{"formula": "CuI", "sg": "Cmcm", "xc": "HSE06 hybrid DFT", "calculated least direct gap [eV]": 2.21, "expt.": "CuI (F-43m): band gap = 3.0 eV (approximate)"}
{"formula": "LiAlS2", "sg": "Pmc21", "xc": "r2SCAN meta-GGA", "calculated least direct gap [eV]": 3.88}
{"formula": "potassium tetrabromopalladate(II)", "sg": "P4/mmm", "xc": "HSE06+D3", "calculated least direct gap [eV]": 2.54, "density [g/cm³]": 3.78, "energy above competing phases [meV/atom]": -25, "expt.": "optical gap = 1.82 eV (single crystal, 8 K, optical absorption), density = 3.559 g/cm³"}
{"formula": "CaGaSnH", "sg": "P3m1", "xc": "HSE06 hybrid DFT", "calculated least direct gap [eV]": 1.63}
{"formula": "BaGa2GeS6", "sg": "P1", "xc": "HSE06 hybrid DFT", "calculated least direct gap [eV]": 3.85, "expt.": "BaGa2GeS6 (trigonal, R3): band gap = 3.26 eV"}
{"formula": "InGeTe3", "sg": "R-3", "xc": "HSE06+D3", "calculated least direct gap [eV]": 1.05, "density [g/cm³]": 6.42, "energy above competing phases [meV/atom]": -29}
{"formula": "cesium dibromochloride", "sg": "Pnma", "xc": "HSE06 hybrid DFT", "calculated least direct gap [eV]": 3.57}
{"formula": "Cs2NiP2", "sg": "Cmcm", "xc": "HSE06 hybrid DFT", "calculated least direct gap [eV]": 1.94}
{"formula": "sodium tetrathiovanadate", "sg": "I-43m", "xc": "r2SCAN meta-GGA", "calculated least direct gap [eV]": 1.28, "expt.": "Na3VS4 (P-421c): optical gap = 2.1 eV (roughly, at an unstated temperature, by diffuse reflectance, on a powder)"}
{"formula": "TlSO3Cl", "sg": "P-3m1", "xc": "HSE06 hybrid DFT", "calculated least direct gap [eV]": 5.77}
{"formula": "Cs3Au3Se4", "sg": "C2/m", "xc": "HSE06 hybrid DFT", "calculated least direct gap [eV]": 1.64}
{"formula": "Ge(NH3)Br2", "sg": "Cm", "xc": "HSE06 hybrid DFT", "calculated least direct gap [eV]": 3.91}
{"formula": "LiTlCaO3", "sg": "C2/m", "xc": "HSE06 hybrid DFT", "calculated least direct gap [eV]": 2.79}
{"formula": "thallium selenite", "sg": "P-3", "xc": "HSE06 hybrid DFT", "calculated least direct gap [eV]": 3.37}
{"formula": "lithium aluminum selenide", "sg": "Pna21", "xc": "HSE06 hybrid DFT", "calculated least direct gap [eV]": 4.17, "expt.": "band gap = 3.6 eV (powder, optical band gap)"}
{"formula": "CsMoAsO6", "sg": "Pnma", "xc": "HSE06 hybrid DFT", "calculated least direct gap [eV]": 3.50}